Computed values

As5P, sheet, +0.75% in-plane biaxial strain by LDA (remark: doubtful) → ionization energy 4.33 eV
CsAgAu2Se2 [C2/m, no. 12], (001) biaxial strain, ε = +1.6% by PBEsol (remark: doubtful) → me* 0.38 m₀
CClN [Pmmn, no. 59] by evGW@r2SCAN → computed Eg^dir 10.81 eV
Nb2MoO8 [Cmm2, no. 35], -3.6% uniaxial strain parallel to [010] by HSE06 (remark: doubtful: two programs disagree under PBEsol) → mean nearest-neighbor separation 1.817 angstrom, distance from niobium to the closest atom in its first coordination shell 1.762 angstrom, first-shell Nb bond distance (max.) 2.236 angstrom
HfVCr2N2 [Amm2, no. 38], fixed HfVMo2N2 cell by PBEsol+DMFT → largest long-lived d-shell local moment in the paramagnetic state 2.187 μ_B, maximum equal-time d-shell moment 2.897 μ_B
Sb4Te3 [R-3m, no. 166] by HSE06 → cell volume per atom 32.4 Å3/atom
BiSb3S2Se2Te2 [Pm], -2.4% uniaxial strain along [100] by PET-MAD-S 1.6+D3(BJ) (machine-learned potential) → energy difference ΔE with respect to the unstrained lattice 2.584 meV atom⁻¹, tension-positive uniaxial stress -1.175 GPa
TiV3In2B2 [P3m1, no. 156] by HSE06 → E_form -0.37 eV per atom
Co12PdRu3 [P-6m2] by r²SCAN (remark: doubtful: it includes the strain energy of another functional's geometry) → E_form 0.15 eV per atom
MoPt [Pmma] by HSE06 → electronic density of states near the Fermi level (within about 0.2 eV) 0.401 states/eV per atom, average Fermi velocity 5.773 10⁵ m/s
Rh3Co2 [R-3m] by optB86b-vdW → electronic density of states near the Fermi level (within about 0.2 eV) 1.412 states/eV per atom, degree of spin polarisation around EF -13.86 %, highest spin moment of any atom 1.710 μ_B
Be2Hf [P6/mmm, no. 191], +1.5% uniaxial strain parallel to [11-20] by PET-MAD-S 1.6 (machine-learned potential) → lowest optical-branch frequency at the BZ center (negative for an imaginary mode) 380.4 1/cm
C18H10Br2N2O4 [P21/c, no. 14], 2 GPa by rVV10 → cell volume per atom 10.0 Å3/atom [observed: C18H10Br2N2O4 (P21/c) at ambient pressure: volume = 11.87 Å³/atom (293 K, diffraction)]
bcc elemental tin by MS0 → cell volume per atom 25.7 Å3/atom [observed: Sn (I41/amd): volume = 27.06 Å³/atom (298 K, diffraction)]
C30H36Br2N2O4 [P-1, no. 2], 0.5 GPa by HSE06+D3(BJ) (remark: doubtful) → hole conductivity effective mass (directional harmonic mean) 2.466 m₀
chalcopyrite cadmium tin diphosphide [I-42d, no. 122], +3% biaxial strain parallel to (001), zero out-of-plane strain by HSEsol → computed Eg^dir 0.729 eV [observed: CdSnP2 (chalcopyrite, I-42d): band gap = 1.16 eV (300 K, direct, undoped)]